DFT results

WC+SOC run on ordered GaP0.5Sb0.5 in No. 166, in the unit cell of In2PSb (remark: doubtful) finished: density of states at the Fermi energy = 0.553 states/eV per atom, mean carrier speed at the Fermi energy = 9.279 10⁵ m/s
r2SCAN meta-GGA run on CuGaSiO4 in I212121, at 3 GPa finished: CBM effective mass = 0.50 m₀
GGA-PBEsol run on LuNi4Sn in F-43m finished: cell volume per atom = 14 A^3/atom; vs measured: volume 14.18 Å³/atom (diffraction)
r2SCAN meta-GGA run on cubic double perovskite Pb2ScSbO6 (remark: without LO-TO splitting) finished: highest Γ-point phonon frequency = 802 cm⁻¹